Computed values

We ran DFT (PBEsol) on Ge11Si (space group Cm) (+1% biaxial strain in the (010) plane, other dimensions held) and found that its strain-induced change in total energy is 2.302 meV/atom and its ⟨σ_∥⟩ (tension positive) is 1.589 GPa. When CoSi4Zr (space group Amm2) is calculated with DFT (PBEsol), the E_f is -0.4 eV atom⁻¹. When ordered Ti2In0.5Al0.5C (space group P-6m2) is calculated with MACE-MPA-0 (machine-learned potential), the bulk modulus B is 140 GPa. When ordered Sc0.5In0.5N (space group P4/mmm) is calculated with RPBE, the calculated smallest direct gap is 0.624 eV. We ran DFT (PBEsol) on Te2P2O9 (space group Cc) (+1% uniaxial strain along [100]) and found that its hole effective mass (harmonic mean over directions) is 2.428 m0, its strain-induced change in total energy is 0.410 meV/atom and its uniaxial normal stress (compression negative) is 1.135 GPa. We ran DFT (PBEsol) on CoNiRu (space group C2/m) (+1.5% uniaxial strain along [010]) and found that its density of electronic states g(E) within roughly 0.2 eV on either side of the Fermi level is 1.390 states/eV per atom, its spin polarization ratio near the Fermi energy is -16.64 %, its highest spin moment of any atom is 1.368 Bohr magnetons, its strain-induced change in total energy is 2.292 meV/atom and its uniaxial normal stress (compression negative) is 4.103 GPa. We ran DFT (PBE) on AgIn (space group R-3m) and found that its volumetric mass density is 8.584 g/cm^3, its nearest-neighbor distance averaged over all atoms is 3.012 Å, its unit-cell edge length a is 3.248 Å, its c is 14.14 Å and its shortest distance between silver and a neighbouring atom is 3.012 Å. When O7Sc2Ti2 (space group Fd-3m) is calculated with PBE0, the calculated smallest direct gap is 4.673 eV. We ran PET-OMat-S (machine-learned potential) on ordered Al0.6Ga0.4P0.6As0.4 (space group R3m) and found that its E_f is -0.5 eV atom⁻¹. Measurements on CdSe (P63mc) find a shear modulus of 15.3 GPa, a Young's modulus of 50 GPa, a C11 of 74.1 GPa (hexagonal, single crystal, 298 K), a C12 of 46.1 GPa (wurtzite), a C13 of 39.3 GPa (hexagonal, point group 6mm, single crystal) and a C33 of 83.6 GPa (single crystal, 298 K). We ran PET-OMAD-S+D3(BJ) (machine-learned potential) on wurtzite CdSe (space group P63mc) and found that its Voigt–Reuss–Hill shear modulus is 13.06 GPa, its polycrystalline Young's modulus (Hill) is 36.35 GPa, its elastic tensor component C11 is 73.38 GPa, its elastic tensor component C12 is 50.26 GPa, its elastic tensor component C13 is 42.57 GPa and its elastic tensor component C33 is 87.04 GPa. We ran WC on Al2CGeMg (space group P3m1) (+2.4% uniaxial strain along [0001], other dimensions held) and found that its density of electronic states g(E) within roughly 0.2 eV on either side of the Fermi level is 0.187 states/eV per atom. Experimentally, Co (cubic close-packed (fcc), nanocrystalline, Fm-3m) has an ordered moment of 1.8 μB (film, 21.6 nm, for Co, 300 K, SQUID magnetometry). We ran DFT (PBEsol) on cobalt metal (Co) (space group Fm-3m) (+1% biaxial strain in the (110) plane, other dimensions held) and found that its density of electronic states g(E) within roughly 0.2 eV on either side of the Fermi level is 1.187 states/eV per atom, its average band velocity magnitude at E_F is 3.714 10⁵ m/s, its spin polarization ratio near the Fermi energy is -73.71 % and its highest spin moment of any atom is 1.758 Bohr magnetons. When InO3Sc (space group R-3) (-0.5% biaxial strain in the (0001) plane) is calculated with DFT (PBEsol), the lowest q = 0 optical phonon frequency ν_opt (minus sign if imaginary) is 125.9 cm-1, the average high-frequency dielectric constant is 4.401, the isotropically averaged refractive index n(λ → ∞) is 2.098 and the extraordinary minus ordinary refractive index is -0.158. We ran DFT (PBEsol) on ordered PbZr0.5Ti0.5O3 (space group Pmm2) (started as Pmm2) and found that its mean atomic volume is 14 Å³ per atom. As measured, GaNi3 (Pm-3m) has a = 3.576 Å. We ran DFT (PBEsol) on L12 GaNi3 and found that its volumetric mass density is 9.286 g/cm^3, its nearest-neighbor distance averaged over all atoms is 2.495 Å, its unit-cell edge length a is 3.529 Å and its ⟨d⟩ from the Ga site to its 12 NNs is 2.495 Å. We ran DFT (PBE) on ordered Hf0.5Zr0.5S2 (space group C2/m) (remark: doubtful) and found that its m_e* is 0.56 m0. When SnO2 (P42/mnm) is measured, the volume is 11.91 Å³/atom (diffraction). We ran vdW-DF on alpha-PbO2-type SnO2 (space group Pbcn) and found that its mean atomic volume is 13 Å³ per atom. When ordered TlMg0.5Zn0.5H3 (space group Fm-3m) (+2.4% biaxial strain in the (110) plane, other dimensions held) is calculated with PET-MAD-S 1.6 (machine-learned potential), the strain-induced change in total energy is 4.870 meV/atom and the ⟨σ_∥⟩ (tension positive) is 2.459 GPa. When NiSiV (space group F-43m) (on the lattice of TaNiSi) is calculated with DFT (PBEsol), the lowest q = 0 optical phonon frequency ν_opt (minus sign if imaginary) is 224.7 cm-1. When Cl2CrH12IN4 (space group C2/m) is calculated with DFT (PBEsol), the magnetization M is 0.1 μB per atom. We ran DFT (r2SCAN) on L12 trinickel silicide (remark: doubtful) and found that its density of electronic states g(E) within roughly 0.2 eV on either side of the Fermi level is 0.461 states/eV per atom. When ordered Ta0.25Nb0.75As0.5P0.5 (space group Pmm2) (+1.2% uniaxial strain along [001]) is calculated with DFT (r2SCAN), the density of electronic states g(E) within roughly 0.2 eV on either side of the Fermi level is 0.152 states/eV per atom, the strain-induced change in total energy is 1.304 meV/atom and the uniaxial normal stress (compression negative) is 2.254 GPa. When Co8Mo2NiTa (space group Pmm2) is calculated with DFT (PBE), the E_f is -0.1 eV atom⁻¹. We ran DFT-LDA on InGaSbAs (space group Cm) and found that its E_f is -0.2 eV atom⁻¹.